GGA-PBEsol run on In2PSb (space group P-4m2) finished: formation energy = -0.1 eV per atom
BLYP run on Si2GeO6 (space group C222), -1.6% biaxial strain in the (001) plane (remark: doubtful) finished: hole mass (harmonic mean over directions) = 2.442 m_e
GGA-PBE run on cubic PtPdSi (platinum palladium silicide) (space group No. 216), ε_[001] = -1.5%, uniaxial finished: calculated band gap = 0.0 eV
rev-vdW-DF2 run on orthorhombic As₃AlB₂N₆ (space group No. 38) finished: density of states within about 0.4 eV of the Fermi level = 0.259 states/eV per atom
GGA-PBEsol run on Ag3Cu3Sn2 (space group Amm2), -0.8% biaxial strain in the (001) plane (remark: doubtful) finished: energy relative to the unstrained cell = 1.020 meV/atom
PBE+D3(BJ) run on 2H-TaS2 (space group P63/mmc), at 3 GPa (remark: without LO-TO splitting) finished: highest zone-center phonon = 410 cm⁻¹; vs experiment: TaS2 (2H, P63/mmc) at ambient pressure: highest zone-centre phonon = 400 cm⁻¹ (Raman spectroscopy)
GGA-PBEsol run on α-Ga2O3 (space group R-3c), -1.5% uniaxial strain along [1-100] finished: volume = 10 Å³ per atom; vs experiment: unstrained Ga2O3 (C2/m): volume = 10.44 Å³/atom (273 K, diffraction)
GGA-PBEsol run on Cd3SiGe2N6 (space group C2/m) (remark: doubtful) finished: hole mass (harmonic mean over directions) = 0.629 m_e
rSCAN run on cubic Cs₂GeCl₆ (space group No. 225), (001) biaxial strain, ε = -2.25% finished: calculated smallest direct gap = 2.412 eV
GFN1-xTB (tight binding) run on rhombohedral Ga₅P₃As₂ (space group No. 160) finished: elastic constant C44 = 31.87 GPa, Poisson's ratio (Hill average) = 0.267, Vickers hardness (empirical estimate) = 5.306 GPa, longitudinal speed of sound in a polycrystal = 5.095 km/s, transverse speed of sound in a polycrystal = 2.871 km/s, elastic Debye temperature = 334.2 K
MACE-MPA-0+D3(BJ) (machine-learned potential) run on TiSnS4 (space group P3m1) finished: bulk modulus = 46 GPa
LDA run on beta-tin Ge (space group No. 141) finished: density of states within about 0.2 eV of the Fermi level = 0.385 states/eV per atom, mean Fermi velocity = 13.46 10⁵ m/s, shear modulus (Hill average) = 38.87 GPa, Young's modulus (Hill average) = 101.0 GPa, energy relative to the P63/mmc structure = 156.6 meV/atom; vs experiment: Ge (Fd-3m): shear modulus = 54.6 GPa, Young's modulus = 131.6 GPa (isotropic aggregate from single-crystal elastic constants)
GGA-PBE run on tetragonal RuNiCuAl intermetallic (space group No. 99), ε_[001] = +2%, uniaxial finished: calculated band gap = 0.0 eV
PET-OMat-S+D3(BJ) (machine-learned potential) run on trigonal In₈N₅P₃ (space group No. 156), (0001) biaxial strain, ε = -1.5% finished: volume = 19 Å³ per atom
GGA-PBE run on wurtzite ZnS, wurtzite starting geometry finished: elastic constant C33 = 137.0 GPa, elastic constant C44 = 27.60 GPa; vs experiment: C33 = 140.8 GPa, C44 = 28.6 GPa
GGA-PBEsol run on tetragonal AgReO₄ (silver rhenium oxide) (space group No. 88) finished: formation energy = -1.3 eV per atom; vs experiment: formation enthalpy = -736.4 kJ/mol
MS2 run on monoclinic Pt₂Ni₂GeSi₃ (space group No. 6) finished: volume = 14 Å³ per atom
PET-OMAD-S (machine-learned potential) run on hexagonal CdSe, (11-20) biaxial strain, ε = -1.6% finished: volume = 28 Å³ per atom; vs experiment: unstrained CdSe (P63mc): volume = 28.05 Å³/atom (diffraction)
PBE+D3(BJ) run on monoclinic ScB₇N₈ (space group No. 8), ε_[010] = +2%, uniaxial (remark: doubtful) finished: hole mass (harmonic mean over directions) = 1.865 m_e
GGA-PBE run on hexagonal WC (space group No. 187) finished: lowest optical phonon at the zone centre (negative if imaginary) = 578.3 cm⁻¹
mBJ run on trigonal Al₃PAsSb (space group No. 156) finished: calculated band gap = 1.1 eV
LDA run on monoclinic Pt₂NiCd intermetallic (space group No. 12), (010) biaxial strain, ε = +1% finished: longest distance from Pt to its first shell of neighbours = 2.833 Å, strain normal to the (010) plane = -0.955 %
GGA-PBE run on orthorhombic Mo₂RuCoSi₂ (molybdenum ruthenium cobalt silicide) (space group No. 47), (001) biaxial strain, ε = +1.2% finished: lattice constant a = 3.888 Å, lattice constant b = 4.170 Å, lattice constant c = 5.786 Å, density = 7.223 g/cm³, mean distance to the nearest neighbour = 2.437 Å, shortest distance from Si to its first shell of neighbours = 2.395 Å
LDA run on orthorhombic tridymite (SiO2) (space group C2221) finished: volume = 13 Å³ per atom; vs experiment: volume = 15.08 Å³/atom (diffraction)
GGA-PBEsol run on rhombohedral RbSn₂N₃O₁₂ (space group No. 148) finished: electron effective mass = 1.22 electron masses
MACE-MPA-0 (machine-learned potential) run on tetragonal Sr₂TiNbO₆ (strontium titanium niobium oxide) (space group No. 123), (110) biaxial strain, ε = -1.2% finished: volume = 13 Å³ per atom
LDA run on trigonal In₂PAs (space group No. 156) finished: lattice constant a = 4.190 Å, lattice constant c = 20.55 Å, density = 5.350 g/cm³, mean distance to the nearest neighbour = 2.554 Å
GGA-PBEsol run on cubic Zn₃O₄ (zinc oxide) (space group No. 227) finished: density of states within about 0.4 eV of the Fermi level = 0.812 states/eV per atom
GGA-PBEsol run on Al4AsSb3 (space group R3m), +3% biaxial strain in the (0001) plane (remark: without LO-TO splitting) finished: highest zone-center phonon = 344 cm⁻¹
TPSS run on cubic RbCdF3 (space group Pm-3m), +0.75% shear strain between [001] and [110] finished: electron effective mass = 0.44 electron masses
GGA-PBEsol run on hexagonal YCo₃B₂ (yttrium cobalt boride) (space group No. 191) finished: density of states within about 0.2 eV of the Fermi level = 0.555 states/eV per atom
RPBE run on rhombohedral Fe₂Co₄PbSi (iron cobalt lead silicide) (space group No. 166), +1% biaxial strain parallel to (0001), zero out-of-plane strain finished: calculated band gap = 0.0 eV